DFT results

Ta2NbVO10 (#6), nitrogen-for-oxygen substitution (site 2 of 10), doped with 5% nitrogen / r²SCAN / cell length a 3.910 angstrom / lattice parameter b 3.804 angstrom / unit cell dimension c 12.72 angstrom / average distance from the dopant site to its 2 nearest neighbors 2.019 angstrom / volumetric strain based on volume per atom 0.506 %
Ir2Cu(101) (#140), slab thickness = 7.1 Å / GGA-PBEsol / E_vac − E_F 4.80 eV
Hf2SSe2Te (#156), iodine-for-tellurium substitution, 1-in-4 replacement / vdW-DF2 (remark: doubtful) / near-Fermi-level density of states (DOS, window half-width ≈ 0.4 eV) 0.217 states/eV per atom
InBP2(11-20) (#156), slab thickness = 7.2 Å / optB86b-vdW / electron affinity 4.35 eV
In5P2As3(11-20) (#160), slab thickness = 8.5 Å / PET-MAD-S 1.6 (machine-learned potential) / surface formation energy 0.61 J/m2
GaAlSb2 (P3m1), neutral Sb-on-Ga antisite, 36-atom cell, from the pure elements / LDA (remark: doubtful: it includes the strain energy of another functional's geometry) / energy of formation 1.35 eV
HfTa2Si6(001) (#21), slab thickness = 6.6 Å / PET-MAD-S 1.6 (machine-learned potential) / surface formation energy 2.30 J/m2
HfZrSi2O8 (#119) / GGA-PBEsol / cell length a 6.608 angstrom / unit cell dimension c 5.986 angstrom / density ρ 5.767 g/cc / mean nearest-neighbor separation 1.720 angstrom / Si–neighbour distance averaged over the 4 closest atoms 1.640 angstrom
In2AsN (#115), silicon-for-nitrogen substitution, doped with 25% silicon / r²SCAN / near-Fermi-level density of states (DOS, window half-width ≈ 0.4 eV) 0.219 states/eV per atom
Cs4SnGeICl11 (#8) / r²SCAN / atomic volume 32.9 A^3/atom
beta-Si3N4 (#176) / MACE-MPA-0+D3(BJ) (machine-learned potential) / ΔH_f -1.29 eV atom⁻¹; vs observed: formation enthalpy = -828 kJ/mol, or -1.226 eV/atom (powder, 298.15 K, fluorine combustion calorimetry)
HfSeTe (#156) / PET-OMat-S (machine-learned potential) (remark: doubtful: it includes the strain energy of another functional's geometry) / ΔH_f -1.06 eV atom⁻¹